- Ti2CSi (space group No. 26): DFT-PBEsol volume 11.6 Å³/atom
- CoNi2PdGe2Si2 (space group No. 6): SevenNet-0 (machine-learned potential) volume 13.5 Å³/atom
- Mo3ReS5Te3 (space group No. 6): rev-vdW-DF2 volume 20.6 Å³/atom
- w-boron nitride (space group No. 186): PBE+D3(BJ) volume 5.9 Å³/atom; vs expt.: BN (F-43m): volume 5.91 Å³/atom (diffraction)
- ordered Sn0.75Ge0.25O2 (space group No. 21): revTPSS volume 13.1 Å³/atom
- rock-salt sodium bromide: DFT-PBEsol volume 26.1 Å³/atom; vs expt.: volume 26.65 Å³/atom (305 K, diffraction)
- Al4Sb3Bi (space group No. 25): PBE+D3(BJ) volume 29.9 Å³/atom
- B3Al2As5 (space group No. 5): DFT-PBE volume 17.4 Å³/atom
- Ca2MgPdZn (space group No. 44): DFT-PBEsol volume 23.2 Å³/atom
- BiSb3Se4Te2 (space group No. 6): PET-MAD-S 1.6+D3(BJ) (machine-learned potential) volume 29.3 Å³/atom
- hexagonal lanthanum oxysulfide (space group No. 164): SevenNet-0 (machine-learned potential) volume 19.9 Å³/atom; vs expt.: volume 19.70 Å³/atom (diffraction)
- rock-salt CsCl (space group Fm-3m): PBE+D3+SOC volume 44.6 Å³/atom; vs expt.: volume 43.24 Å³/atom (diffraction)
- platinum(IV) sulfide (space group No. 164): DFT (LDA) volume 16.7 Å³/atom; vs expt.: volume 18.26 Å³/atom (diffraction)
- α-PbF2 (space group Pnma): PET-OMAD-S (machine-learned potential) volume 15.8 Å³/atom; vs expt.: volume 16.01 Å³/atom (diffraction)
- TiV2TaO8 (space group No. 6): MACE-MPA-0 (machine-learned potential) volume 11.1 Å³/atom
- Sc3InGa2N6 (space group No. 156): DFT (LDA) volume 13.1 Å³/atom
- CdTeMoO6 (space group No. 113): PET-MAD-S 1.6+D3(BJ) (machine-learned potential) volume 13.8 Å³/atom; vs expt.: volume 14.05 Å³/atom (diffraction)
- ZrZn3 (space group No. 194): DFT-PBEsol volume 15.7 Å³/atom
- In3GaN3As (space group No. 8): GFN1-xTB (tight binding) volume 18.0 Å³/atom
- Mg2ZnCd3O6 (space group No. 8): DFT-PBE volume 14.5 Å³/atom
- CsAg3S2 (space group No. 12): DFT-PBEsol volume 23.1 Å³/atom; vs expt.: volume 24.09 Å³/atom (diffraction)
- zinc-blende mercuric selenide: DFT-PBE volume 30.8 Å³/atom; vs expt.: volume 28.15 Å³/atom (diffraction)
- Al4AsP2Sb (space group No. 38): DFT-PBEsol volume 23.1 Å³/atom
- Ca6Ge2SO (space group No. 12): DFT-PBEsol volume 23.7 Å³/atom
- Rh2CdGe3 (space group Fmm2): SevenNet-0 (machine-learned potential) volume 17.0 Å³/atom
- SrCa5Nb2O8 (space group No. 139): DFT-PBEsol volume 12.8 Å³/atom
- Ni3IrGe2Si2 (space group No. 107): DFT-r2SCAN volume 12.8 Å³/atom
- niobium mononitride (space group No. 109): DFT-r2SCAN volume 10.9 Å³/atom; vs expt.: NbN (Fm-3m): volume 10.52 Å³/atom (diffraction)
- cubic BZO: MACE-MPA-0 (machine-learned potential) volume 15.4 Å³/atom; vs expt.: volume 14.73 Å³/atom (diffraction)
- Hf2GeSiO8 (space group No. 12): DFT-PBEsol volume 10.6 Å³/atom
- Mg6SbP2As (space group No. 12): DFT-PBEsol volume 23.4 Å³/atom
- As2Sb2SeTe5 (space group Pm): PBE+D3(BJ) volume 28.2 Å³/atom